{"compound": "RbKNa2MgZn3P4", "space_group": "Cm", "method": "TASK", "remark": "doubtful", "orientationally averaged effective hole mass (harmonic average) [m_e]": 0.605}
{"compound": "BaScCu2Si2", "space_group": "P-3m1, no. 164", "method": "PBEsol", "lowest zone-centre optic mode frequency (negative when imaginary) [cm-1]": 76.97, "300 K lattice-scattering resistivity in the basal plane [μΩ·cm]": 24.87, "ρ_c (phonon-limited, 300 K) [μΩ·cm]": 62.91, "λ_e-ph": 0.331, "average distance an electron travels between collisions at room temperature [nm]": 8.932}
{"compound": "SrMg2InSn", "space_group": "I4mm, no. 107", "method": "PBEsol", "intrinsic resistivity at 300 K [μΩ·cm]": 15.3}
{"compound": "vacancy-ordered double perovskite Rb2PtCl6", "measured": "a = 9.88 Å (K2PtCl6 type), density 3.94 g/cm³ (cubic, 291 K)", "method": "PBEsol", "a-axis lattice constant [Å]": 9.883, "density ρ [g/cm³]": 3.982, "nearest-neighbor distance averaged over all atoms [Å]": 2.582}
{"compound": "MnAlSn", "space_group": "I4mm, no. 107", "method": "PET-OMat-S (machine-learned potential)", "second-order elastic constant C44 [GPa]": 102.5, "Poisson's ratio (Voigt–Reuss–Hill average)": 0.299, "polycrystalline longitudinal sound velocity [km s⁻¹]": 5.719, "shear sound speed (polycrystalline) [km s⁻¹]": 3.063, "θ_D from elastic constants [K]": 407.1}
{"compound": "Zn2GeSiP4", "space_group": "I-42m", "method": "PBEsol", "bulk modulus B [GPa]": 88}
{"compound": "Ta2NbTiS8", "space_group": "Pmm2, no. 25", "method": "HSE06+D3(BJ)", "remark": "doubtful: the cell isn't fully relaxed", "formation energy from the elements [eV atom⁻¹]": -1.32}
{"compound": "In3Ga2Al2As7", "space_group": "I-4m2, no. 119", "method": "PET-MAD-S 1.6+D3(BJ) (machine-learned potential)", "lowest zone-centre optic mode frequency (negative when imaginary) [cm-1]": 40.37, "direction-averaged lattice contribution to the thermal conductivity at room temperature [W/m-K]": 15.70, "in-plane (⊥ c) lattice thermal conductivity at room temperature [W/m-K]": 19.07, "isotropic average of the lattice thermal conductivity tensor at room temperature in the absence of isotopic disorder [W/m-K]": 15.78}
{"compound": "NaSnSb", "space_group": "R3m, no. 160", "method": "mBEEF", "average volume per atom [Å^3/atom]": 31.6}
{"compound": "Ga3AlAsBi3", "space_group": "Pmm2, no. 25", "method": "vdW-DF3-opt2", "formation energy from the elements [eV atom⁻¹]": -0.03}
{"compound": "MgSiAs2", "space_group": "Cm, no. 8", "measured": "MgSiAs2 (I-42d): band gap 1.83 eV", "method": "B3PW91", "calculated lowest direct band-gap energy E_dir [eV]": 1.165}
{"compound": "RbMgSbI6", "space_group": "P312, no. 149", "method": "PBEsol", "average volume per atom [Å^3/atom]": 44.9}
{"compound": "Rh6CuNiAl4", "space_group": "I4/mmm, no. 139", "system": "biaxial ε_∥ = -1.5%, (100) plane", "method": "PET-OMat-S (machine-learned potential)", "average volume per atom [Å^3/atom]": 13.1}
{"compound": "AgZnAsSe4", "space_group": "I-4, no. 82", "method": "mTASK", "calculated lowest direct band-gap energy E_dir [eV]": 1.708}
{"compound": "NaYSeTe", "space_group": "R3m", "method": "LDA", "lowest zone-centre optic mode frequency (negative when imaginary) [cm-1]": 110.3}
{"compound": "Zn2Ga3AlO8", "space_group": "R-3m, no. 166", "system": "under biaxial strain of +3% in the (0001) plane, other dimensions fixed", "method": "r2SCAN+D4", "average high-frequency dielectric constant": 3.808, "mean long-wavelength refractive index": 1.951, "birefringence n_∥ − n_⊥ relative to the optic axis": -0.042}
{"compound": "CoAgSn4", "space_group": "P4/mmm, no. 123", "system": "using the CoCuSn4 cell parameters", "method": "MACE-MPA-0 (machine-learned potential)", "remark": "without LO-TO splitting", "highest Γ-point phonon frequency [cm-1]": 194}
{"compound": "GeS2", "space_group": "I-42d, no. 122", "method": "HISS", "calculated lowest direct band-gap energy E_dir [eV]": 4.595}
{"compound": "Ag3Ga", "space_group": "Pm-3m, no. 221", "system": "biaxial ε_∥ = +1.6%, (111) plane", "method": "vdW-DF3-opt1", "remark": "without LO-TO splitting", "highest Γ-point phonon frequency [cm-1]": 167}
{"compound": "Sr2SSe", "space_group": "P4/mmm, no. 123", "method": "PBEsol", "static dielectric constant κ": 12.0}
{"compound": "MoSSe", "space_group": "Cm, no. 8", "system": "biaxial ε_∥ = +0.75%, (100) plane", "method": "GW (G₀W₀@r2SCAN)", "calculated lowest direct band-gap energy E_dir [eV]": 1.922}
{"compound": "PbClI", "space_group": "P3m1, no. 156", "method": "HSE06+BSE", "RI at 589 nm (incl. excitons)": 2.635}
{"compound": "KLi2Bi", "space_group": "Pmmn, no. 59", "method": "PBEsol", "average volume per atom [Å^3/atom]": 28.2}
{"compound": "Hf2CN4", "space_group": "P-3m1, no. 164", "system": "uniaxial strain ∥ [0001]: -1%", "method": "HSE06", "calculated lowest direct band-gap energy E_dir [eV]": 3.766, "strain-induced change in total energy [meV per atom]": 1.194, "uniaxial stress (+ tensile, − compressive) [GPa]": -2.937}